Simulation summary

We ran PET-OMAD-S (machine-learned potential) on CoPSe in No. 14 (external pressure of 3 GPa) and found that its mean atomic volume is 14 A^3/atom.
When Al6AsS4 in No. 63 is calculated with PBEsol, the mean atomic volume is 19 A^3/atom.
We ran MS0 on AlIn3P2As2 in No. 156 and found that its mean atomic volume is 26 A^3/atom.
We ran PET-MAD-S 1.6+D3(BJ) (machine-learned potential) on C5H8Te3 in No. 15 (external pressure of 4 GPa) and found that its mean atomic volume is 12 A^3/atom.
We ran HSE06 on Al3B3Sb4As2 in No. 156 ((0001) biaxial strain, ε = -2.4%) and found that its mean atomic volume is 21 A^3/atom.
We ran HISS on Ir2W in No. 12 and found that its mean atomic volume is 14 A^3/atom.
When PbSi7C3Ge5 in No. 160 is calculated with r2SCAN, the mean atomic volume is 18 A^3/atom.
When Cu2PtAg in No. 13 ((001) biaxial strain, ε = +1%) is calculated with EAM (force field), the mean atomic volume is 14 A^3/atom.
We ran PBEsol on Ni6Ga2Al in C2/m and found that its mean atomic volume is 11 A^3/atom.
When Hg3Pt2Y3 in No. 189 is calculated with LDA, the mean atomic volume is 21 A^3/atom.
We ran r2SCAN on Cu4BaP2 in No. 166 ((0001) biaxial strain, ε = -1%) and found that its mean atomic volume is 16 A^3/atom.
When RaSnCl6 in R-3 is calculated with PET-MAD-S 1.6 (machine-learned potential), the mean atomic volume is 28 A^3/atom.
In experiments on CuInS2 (I-42d), the volume is 21.22 Å³/atom (diffraction). When CuInS2 in No. 166 is calculated with r2SCAN, the mean atomic volume is 23 A^3/atom.
We ran PET-OMat-S (machine-learned potential) on GaCrCo2O6 in No. 146 and found that its mean atomic volume is 9 A^3/atom.
As measured, C2H5N3O3 (Cc) at ambient pressure has a volume of 8.42 Å³/atom (77 K, diffraction). When C2H5N3O3 in No. 9 (external pressure of 3 GPa) is calculated with PET-OMAD-S+D3(BJ) (machine-learned potential), the mean atomic volume is 7 A^3/atom.
We ran PBEsol on CrTaN2 in Cm and found that its mean atomic volume is 10 A^3/atom.
When MnRb2CsO4 in No. 121 is calculated with HSE06, the mean atomic volume is 22 A^3/atom.
When HgAu4Hf in No. 12 is calculated with GAM, the mean atomic volume is 20 A^3/atom.
When Sn2MoZrS8 in No. 12 is calculated with PBEsol, the mean atomic volume is 22 A^3/atom.
We ran HSE06 on Hf3Mg5 in No. 139 and found that its mean atomic volume is 22 A^3/atom.
When ZrHf4S6Se4 in No. 156 (external pressure of 1 GPa) is calculated with r²SCAN+D3(BJ), the mean atomic volume is 23 A^3/atom.
We ran MACE-MPA-0 (machine-learned potential) on Fe2AsBr in R3m (remark: not the ground state; doubtful: it relaxed to a cell whose proportions differ from the given one's by over 8%) and found that its mean atomic volume is 19 A^3/atom.
When CrPbLi2O4 in No. 121 is calculated with OFR2, the mean atomic volume is 12 A^3/atom.
When AlCa2Ba in No. 63 is calculated with PBEsol, the mean atomic volume is 38 A^3/atom.